formula  symmetry  system  method  result  experiment
rhombohedral calcium manganite (CaMnO3)  R-3c  double counting: following, kelvin: 600  PBEsol+DMFT at 600 K  share of the density of states projected onto magnetic ions at the poorer gap edge in dynamical mean-field theory (0 if there is no gap or a wide band sets it) 65 %  -
Y3PtIn5  P-62m  no spin  DFT-r2SCAN  ΔHf -0.79 eV atom⁻¹  -
cubic AsMgRh2  Fm-3m  -  r2SCAN+rVV10  crystal density 8.92 g/cm3; cohesive energy Ec 4.56 eV atom⁻¹; density of states at the Fermi energy 0.383 per eV per atom  -
c-Zr3N4  I-43d  -  DFT-PBE  modulus of rigidity (G) 112 GPa; elastic modulus (E) 281 GPa  Zr3N4 (Pnma): Young's modulus = 171.5 GPa (film, mean of five paired hardness and modulus readings)
SrTa2O6  Pnma  -  r2SCAN+rVV10  net magnetic moment μ 0.00 μ_B/atom  -
hexagonal PdSbY  P63mc  -  DFT-r2SCAN  ΔHf -1.19 eV atom⁻¹  -
cubic AsCoHf  F-43m  -  DFT-r2SCAN  calculated minimum direct band gap 2.02 eV  -
NaNi2P  P63/mmc  -  DFT-r2SCAN  modulus of rigidity (G) 32 GPa; elastic modulus (E) 83 GPa  -